double perovskite Ba2MgWO6 (Fm-3m): theory against experiment

### Highest zone-center phonon (calculated without LO-TO splitting)
| source | value | notes |
|---|---|---|
| lab | 812 cm⁻¹ | powder, Raman |
| lab | 807 cm⁻¹ | 300 K, Raman spectroscopy |
| lab | 813 cm⁻¹ | powder, Raman |
| revPBE+D3 | 796 cm⁻¹ | calculated |
| r2SCAN meta-GGA | 811 cm⁻¹ | calculated |
| SCAN | 816 cm⁻¹ | calculated |
| rev-vdW-DF2 | 795 cm⁻¹ | calculated |
| r²SCANh | 827 cm⁻¹ | calculated |
| HSE06 hybrid DFT | 832 cm⁻¹ | calculated |
| PBE0 | 833 cm⁻¹ | calculated |
| PET-OMat, harmonic, on a structure that the potential relaxed and DFT didn't | 779 cm⁻¹ | calculated |
| PBE+D3 | 795 cm⁻¹ | calculated |
| DFT (PBEsol) | 806.6 cm⁻¹ | calculated |
| DFT-LDA | 825 cm⁻¹ | calculated |
| BEEF-vdW | 774 cm⁻¹ | calculated |
| MACE-MPA-0 (machine-learned potential) | 773 cm⁻¹ | calculated |
| DFT (PBE) | 778 cm⁻¹ | calculated |

### Lattice constant a
| source | value | notes |
|---|---|---|
| lab | 8.108 Å | diffraction |
| lab | 8.134 Å | 295 K, X-ray diffraction |
| DFT (PBE) | 8.175 Å | calculated |
| optB86b-vdW | 8.111 Å | calculated |
| r2SCAN meta-GGA | 8.114 Å | calculated |
| HSE06+D3 | 8.019 Å | calculated |
| LAK | 8.169 Å | calculated |
| HSE06 hybrid DFT | 8.097 Å | calculated |
| SCAN | 8.091 Å | calculated |
| BLYP | 8.267 Å | calculated |
| PBE+D3 | 8.113 Å | calculated |
| PBE0 | 8.099 Å | calculated |
| DFT-LDA | 7.987 Å | calculated |
| DFT (PBEsol) | 8.072 Å | calculated |
| r²SCAN0 | 8.07 Å | calculated |
| optB88-vdW | 8.137 Å | calculated |

### Static dielectric constant
| source | value | notes |
|---|---|---|
| lab | 20 | perovskite, ceramic, microwave frequency |
| lab | 19 | complex perovskite, at microwave frequency |
| r²SCANh | 20.4 | calculated |
| PBE0 | 22.3 | calculated |
| DFT (PBEsol) | 22.23 | calculated |
| r2SCAN meta-GGA | 20.63 | calculated |
| PBE+U | 24.9 | calculated |
| DFT (PBE) | 23.55 | calculated |
| r²SCAN0 | 20 | calculated |
| DFT-LDA | 20.7 | calculated |
| r²SCAN+rVV10 | 19.5 | calculated |
| RPBE | 28.6 | calculated |
| HSEsol | 20.7 | calculated |
| revPBE+D3 | 22 | calculated |
| HSE06+D3 | 19.5 | calculated |
| HSE06 hybrid DFT | 22.5 | calculated |

### Bulk modulus
| source | value | notes |
|---|---|---|
| lab | 137 GPa | powder, high-pressure equation of state |
| r²SCAN+U | 135 GPa | calculated |
| PET-OMAD-S+D3(BJ) (machine-learned potential) | 139 GPa | calculated |
| PET-MAD-S 1.6 (machine-learned potential) | 128.4 GPa | calculated |
| r2SCAN meta-GGA | 136 GPa | calculated |
| DFT (PBE) | 121.7 GPa | calculated |
| PET-OMAD-S (machine-learned potential) | 129.2 GPa | calculated |
| r²SCAN+rVV10 | 141 GPa | calculated |
| HSE06 hybrid DFT | 133 GPa | calculated |
| BLYP | 113.6 GPa | calculated |
| DFT (PBEsol) | 135.8 GPa | calculated |
| SevenNet-l3i5 (machine-learned potential) | 118.8 GPa | calculated |

### Volume
| source | value | notes |
|---|---|---|
| lab | 13.35 Å³/atom | diffraction |
| lab | 13.32 Å³/atom | diffraction |
| PBE+D3 | 13.35 Å³/atom | calculated |
| DFT-LDA | 12.78 Å³/atom | calculated |
| DFT (PBEsol) | 13.15 Å³/atom | calculated |
| PBE0 | 13.28 Å³/atom | calculated |
| r2SCAN meta-GGA | 13.35 Å³/atom | calculated |
| r²SCAN+D4 | 13.25 Å³/atom | calculated |
| rev-vdW-DF2 | 13.37 Å³/atom | calculated |
| DFT (PBE) | 13.66 Å³/atom | calculated |
| HSE06+D3 | 12.89 Å³/atom | calculated |
| SCAN | 13.24 Å³/atom | calculated |
| MACE-MPA-0 (machine-learned potential) | 13.93 Å³/atom | calculated |
| HSE06 hybrid DFT | 13.29 Å³/atom | calculated |
| vdW-DF-cx | 13.23 Å³/atom | calculated |
| RPBE | 14.09 Å³/atom | calculated |

### Thermal expansion at 300 K
| source | value | notes |
|---|---|---|
| lab | 11.9 10⁻⁶/K | 298 to 1473 K, high-temperature X-ray diffraction |
| lab | 12 10⁻⁶/K | cubic perovskite, 298 to 1473 K |
| r2SCAN meta-GGA | 9.861 10⁻⁶/K | calculated |
| PET-OMAD-S (machine-learned potential) | 10.99 10⁻⁶/K | calculated |
| DFT (PBEsol) | 10.31 10⁻⁶/K | calculated |